formula, space group, case, experiment, functional, remark, result
FeCoO4, -, "sheet, +4% biaxial strain in its plane", -, LDA, doubtful, near-E_F spin polarization -11.96 %; strain energy per atom 30.68 meV per atom
WMo3S6Te2, Imm2, +3% biaxial strain in the (010) plane, -, r2SCAN+D3(BJ), doubtful: the gap is so narrow that the bands may be crossed or inverted, calculated lowest direct bandgap 0.391 eV
Mg2SnSiN4, I-4, +1.6% uniaxial strain along [001], -, LDA, -, volume per atom 12.0 A^3/atom
HfSiC2, P3m1, P3m1 order with 38% unlike pairs, -, PBE, -, ΔE_f -0.10 eV atom⁻¹
HfZrTiN3, P3m1, +1.6% uniaxial strain along [11-20], -, PBEsol, -, "electronic DOS in a window of about ±0.2 eV centered on the Fermi energy 0.343 states/eV per atom; strain energy per atom 3.145 meV per atom; σ (uniaxial, tension positive) 5.989 GPa"
hcp Rh, -, -, -, r2SCAN, -, electronic DOS in a window of about ±0.2 eV centered on the Fermi energy 1.606 states/eV per atom
TaNbMn2Ru4, R-3m, -1% biaxial strain in the (0001) plane, -, PBE, -, lattice parameter a 4.337 Å; c lattice constant 21.62 Å; ρ_calc 11.15 g/cm^3; mean nearest-neighbour (NN) spacing 2.660 Å; shortest Ru–X distance (X in the first shell) 2.659 Å; maximum distance from Ru to its first-shell neighbors 2.706 Å
Ta3Se2S4, -, ultrathin sheet, -, PBE, -, mean nearest-neighbour (NN) spacing 2.507 Å; thickness t measured between outermost atomic centres 3.484 Å; lattice parameter a 5.855 Å; average distance from the Ta site to its 6 nearest neighbors 2.525 Å
NiCu2Ru, P4/mmm, -, -, WC, doubtful, mean carrier speed at the Fermi energy 2.217 10⁵ m/s
alpha-Si3N4, P31c, -, -, BLYP, -, directional harmonic mean hole mass ⟨1/m_h*⟩⁻¹ 1.422 mₑ
ScPO4, I-4, +0.8% biaxial strain in the (001) plane, -, PBE, -, ε_⊥ (normal to the (001) plane) -1.263 %
Cs2LiVP2, Ibam, -, -, PBE, -, "calculated E_CBM − E_VBM over the mesh k-points only (may exceed the true E_g, taken as 0 if below 0.1 eV) 0.00 eV"
ScInAl4N6, Cm, -, -, PW91, -, electron effective mass m* 0.32 mₑ
Li3Cu5O4, C2, -, -, PBEsol, -, volume per atom 12.3 A^3/atom
Co2Ni3Si10, R-3m, "+1.5% uniaxial strain along [0001], other dimensions held", -, PBEsol, -, mean nearest-neighbour (NN) spacing 2.302 Å; shortest Ni–X distance (X in the first shell) 2.312 Å; maximum distance from Ni to its first-shell neighbors 2.400 Å
CdSnCuO3, Pmm2, -, -, MACE-MPA-0 (machine-learned potential), without LO-TO splitting, top zone-centre optical mode 554 cm-1
In3GaSe2S2, R3m, -, -, PBEsol+D3(BJ), -, calculated E_g 0.50 eV
InAlN2, P3m1, -, -, PBE, -, lowest zone-center optical phonon frequency (negative if imaginary) 66.74 cm-1
ScGe2SbTe5, P3m1, -, -, rev-vdW-DF2, -, electron effective mass m* 0.32 mₑ
Bi5Sb3, R3m, +0.8% uniaxial strain along [11-20], -, r2SCAN, -, lattice parameter a 8.944 Å; c lattice constant 12.07 Å; ρ_calc 8.355 g/cm^3; mean nearest-neighbour (NN) spacing 3.008 Å; shortest Sb–X distance (X in the first shell) 2.999 Å; maximum distance from Sb to its first-shell neighbors 3.009 Å
PdSe, P42/m, -, -, PBE, -, ΔE_f -0.33 eV atom⁻¹
ScGa2AlS6, R3, -, -, LDA, -, directional harmonic mean hole mass ⟨1/m_h*⟩⁻¹ 1.129 mₑ; isotropic shear modulus μ (Hill approximation) 35.69 GPa; polycrystalline Young's modulus (Hill) 95.45 GPa; elastic stiffness c11 155.0 GPa; elastic stiffness c12 81.57 GPa
10H-SiC, P3m1, -3.6% uniaxial strain along [0001], -, PBEsol, -, "strain energy per atom 24.07 meV per atom; σ (uniaxial, tension positive) -20.10 GPa"
Ga4Ge3, C2/m, on the lattice of Sn4Ge3, -, PBE, -, electronic DOS in a window of about ±0.2 eV centered on the Fermi energy 0.510 states/eV per atom
Ge2ZrSnO6, R3m, -1% biaxial strain in the (10-10) plane, -, PBEsol, -, volume per atom 13.7 A^3/atom
ZrMoN2, P-6m2, +0.5% uniaxial strain along [1-100], -, PBE, -, "electronic DOS in a window of about ±0.2 eV centered on the Fermi energy 0.520 states/eV per atom; mean carrier speed at the Fermi energy 2.582 10⁵ m/s; strain energy per atom 0.305 meV per atom; σ (uniaxial, tension positive) 1.596 GPa"
LuGaO3, P63/mmc, -, LuGaO3 (phase not stated): density 8.8 g/cm³, PBEsol, -, lattice parameter a 3.418 Å; c lattice constant 11.56 Å; ρ_calc 8.310 g/cm^3; mean nearest-neighbour (NN) spacing 1.980 Å; shortest Ga–X distance (X in the first shell) 1.907 Å; maximum distance from Ga to its first-shell neighbors 1.973 Å
TaV3O8, Pmmm, -, -, PET-OMat-S (machine-learned potential), -, lowest zone-center optical phonon frequency (negative if imaginary) -53.49 cm-1
Fe, I4/mmm, -1.6% uniaxial strain along [100], "unstrained Fe (Im-3m): band gap 0 eV (a metal, no gap)", PBE, -, calculated E_g 0.00 eV
HfSnO4, Cmmm, "-1.5% uniaxial strain along [010], other dimensions held", -, PBE, -, lowest zone-center optical phonon frequency (negative if imaginary) 114.3 cm-1
Ge3C, C2/m, -2% biaxial strain in the (010) plane, -, SevenNet-0 (machine-learned potential), -, "strain energy per atom 3.297 meV per atom; average in-plane normal stress (+ tensile, − compressive) -1.548 GPa"
K2TaNbO6, P4/mmm, at 10 GPa, -, PBE, -, lattice parameter a 3.959 Å; c lattice constant 7.916 Å; ρ_calc 5.998 g/cm^3; mean nearest-neighbour (NN) spacing 2.139 Å